Crystal, Space group, System, Method, Remark, Result, lab value
C2CuGaHf4, P-6m2, "point defect Ga_Hf (q = 0) (site 2 of 2), supercell of 32 atoms", HISS, -, mean density of states in a window of roughly ±0.4 eV centred on EF 0.342 states/eV per atom, -
Ir8Rh(100), I4/mmm, t_film = 4.1 Å, HISS, -, mean density of states in a window of roughly ±0.2 eV centred on EF 0.683 states/eV per atom, -
HfN8Sc2Zr5, I4/mmm, -, rev-vdW-DF2, doubtful: it includes the strain energy of another functional's geometry, enthalpy of formation -2.0 eV atom⁻¹, -
CNO2Sc4(100), I4/mmm, t_film = 6.7 Å, DFT (r2SCAN), -, mean nearest-neighbour (NN) spacing 2.206 Å; geometric slab thickness excluding atomic radii 4.612 Å; minimum nearest-neighbour distance 2.176 Å, -
AsCaCu, P63/mmc, "point defect Ge_As, substituted fraction x = 1/8", hybrid DFT (HSE06), -, calculated widest DOS gap near the Fermi level EF 0.301 eV; calculated energy of the lowest unoccupied state relative to the highest occupied state 0.000 eV, -
Ga3PtSr, Cmcm, -, DFT (r2SCAN), -, mean density of states in a window of roughly ±0.2 eV centred on EF 0.283 states/eV per atom, -
Ba3O5Si, P-43m, -, EV93, -, calculated widest DOS gap near the Fermi level EF 3.837 eV; calculated energy of the lowest unoccupied state relative to the highest occupied state 3.837 eV, -
Cu4Ni2Sb7Sn, Pm, -, DFT-PBEsol, -, enthalpy of formation 0.0 eV atom⁻¹, -
Al2GeO9Ti2, C2/m, "point defect S_O (site 3 of 7), substituted fraction x = 1/18", DFT (r2SCAN), -, substitution energy E_sub 3.0 eV, -
LiO6ScSi2(001), C2/c, t_film = 10.1 Å, HISS, -, E_vac − E_VBM 7.6 eV, -
Cl4Cs2O2Ru(100), I4/mmm, t_film = 14.5 Å, DFT (r2SCAN), -, calculated energy gap 1.4 eV, -
Bi3C2Sc6, I4/mmm, -, HSE12s, -, calculated energy gap 0.0 eV, -
Hf2TiRh3, P4/mmm, "(101) surface, 8.8 Å film", DFT-PBEsol, -, mean density of states in a window of roughly ±0.2 eV centred on EF 0.909 states/eV per atom, -
AgAlCo2Cu4, Pmm2, -, MACE-MPA-0 (machine-learned potential), -, bulk modulus B 130 GPa, -
ZrAsS, Immm, -, PET-MAD-S 1.6 (machine-learned potential), -, isotropic shear modulus μ (Hill approximation) 55.49 GPa; polycrystalline Young's modulus (Hill) 139.4 GPa; isotropic Poisson ratio (VRH) 0.256; longitudinal acoustic velocity (polycrystalline average) 5.486 km/s; vt (polycrystal) 3.142 km/s; elastic Debye temperature θD 386.0 K, -
SeTe7TiZr3, P3m1, "point defect Se_Te (q = 0) (site 7 of 7), supercell of 36 atoms", HSE06+D3(BJ), -, mean density of states in a window of roughly ±0.4 eV centred on EF 0.266 states/eV per atom, -
Ni2Si2Sr, I4/mmm, "point defect Va_Sr (q = 0), supercell of 25 atoms", r²SCAN+rVV10, -, mean density of states in a window of roughly ±0.4 eV centred on EF 0.580 states/eV per atom, -
HfNNb2(100), P4/nmm, t_film = 8.1 Å, DFT-PBEsol, -, workfunction 3.6 eV, -
MgZr3(001), Pmmn, t_film = 11.0 Å, r²SCAN+SOC, -, workfunction 3.6 eV, -
BiGaSr4(001), C2/c, t_film = 12.3 Å, DFT-PBEsol, -, E_vac − E_VBM 2.6 eV, -
C40 CrSi2, -, -, DFT (r2SCAN), -, a-axis lattice constant 4.365 Å; lattice constant c 6.314 Å, "a = 4.42, c = 6.35 Å (C40)"
ZrNb4CrC6, P2/m, -, MVS, not the ground state, mean density of states in a window of roughly ±0.4 eV centred on EF 0.334 states/eV per atom; spin polarization ratio near the Fermi energy 15.85 %; largest single-site spin moment (m_max) 2.496 μB, -
CdTe8Zn7, P3m1, "point defect In_Zn (site 5 of 7), substituted fraction x = 1/21", r²SCAN+D3(BJ), doubtful, total spin moment ms of the cell 0.248 μB; largest single-site spin moment (m_max) 0.064 μB, -
chalcopyrite AgGaS2, I-42d, "point defect Lu_Ag, substituted fraction x = 1/10", DFT (r2SCAN), -, calculated widest DOS gap near the Fermi level EF 1.404 eV; calculated energy of the lowest unoccupied state relative to the highest occupied state 0.000 eV, "undoped AgGaS2 (I-42d): band gap = 2.7 eV (77 K, photoluminescence excitation)"